DFT results

La2Ir2Ni in Immm, +4.5% biaxial strain in (001), no Poisson relaxation; r2SCAN meta-GGA (remark: without LO-TO splitting); maximum zone-center phonon frequency (no LO-TO splitting) 175 cm-1
TiWAlC in P-3m1; WC; density of states within about 0.2 eV of the Fermi energy 0.343 states/eV per atom
ZnS in P3m1, -1.5% biaxial strain in (10-10), no Poisson relaxation; HSE06 hybrid DFT (remark: without LO-TO splitting); maximum zone-center phonon frequency (no LO-TO splitting) 355 cm-1 [experimental value: unstrained ZnS (F-43m): highest zone-centre phonon = 277 cm⁻¹ (Raman scattering at room temperature)]
BaSc2Mg in Fm-3m; AM05+SOC; density of states within about 0.2 eV of the Fermi energy 2.150 states/eV per atom; mean Fermi velocity ⟨v_F⟩ 1.442 10⁵ m/s
TiIrNiGe in I-4m2; PET-OMat-S (machine-learned potential); elastic constant C44 60.09 GPa; isotropic Poisson ratio (VRH) 0.377
Zr8As3P in I4mm; r2SCAN meta-GGA; volume per atom 19.5 Å³ per atom
CaCdGe in P4/nmm; HSE06 hybrid DFT; formation energy per atom -0.47 eV per atom
BSCl in P2_1/m; HSE06+D3 (remark: without LO-TO splitting); maximum zone-center phonon frequency (no LO-TO splitting) 957 cm-1
Rh3Cu2In in P4/mmm; HSE06 hybrid DFT (remark: doubtful: it includes the strain energy of another functional's geometry); formation energy per atom -0.13 eV per atom
Be5STe4 in R3m; HSEsol; computed direct band gap 2.658 eV
Mg2ZnO3 in I4/mmm, -0.8% uniaxial deformation along [001]; r2SCAN meta-GGA; computed direct band gap 4.246 eV
TaNi5 in P-62m, -4.5% uniaxial deformation along [0001]; HSE06 hybrid DFT; density of states within about 0.2 eV of the Fermi energy 0.432 states/eV per atom; strain energy 22.37 meV per atom; uniaxial tensile stress (negative in compression) -14.33 GPa
CoRu7 in Fm-3m; SOGGA; incompressibility 345 GPa
RbNaBr2 in R-3m; GGA-PBEsol; incompressibility 17 GPa
InAlPSb in R3m; SevenNet-0 (machine-learned potential); formation energy per atom -0.22 eV per atom
CaZnTa2N2O4 in I-42m; r2SCAN+D3(BJ) (remark: doubtful: the cell and its end members may not have kept one structure); CaTaNO2–ZnTaNO2 mixing energy (I4/mcm endmembers as reference) -3.553 meV per atom